Computed values

Formula  Symmetry  Method  Remark  Bulk modulus K [GPa]  experiment
K2Zn(CN)4  Fd-3m  r2SCAN+D4  -  20  -
face-centered cubic Al  -  PBE+D3  -  88  bulk modulus = 75 GPa (pure, soft)
theta-CuAl2  -  PBEsol, Reuss's bound at 300 K, on the crystal relaxed again in that  -  103  bulk modulus = 113.4 GPa (4.2 K, ultrasonic pulse-echo)
diopside (CaMgSi2O6)  -  HSEsol, Reuss's bound, as under hydrostatic pressure  -  111  bulk modulus = 114 GPa (diopside, 300 K)
Ti3AlC2  P63/mmc  r2SCAN+rVV10  -  171  bulk modulus = 165 GPa (295 K)
PbBrF  No. 129  RPBE, Reuss's bound, as under hydrostatic pressure  it relaxed far from the starting structure  2  -
Ti5Si3  P63/mcm  r2SCAN+D4  -  150  bulk modulus = 140 GPa (single crystal, Hill average of elastic constants measured by resonance)
RTP (RbTiO(PO4))  -  HSEsol  -  94  -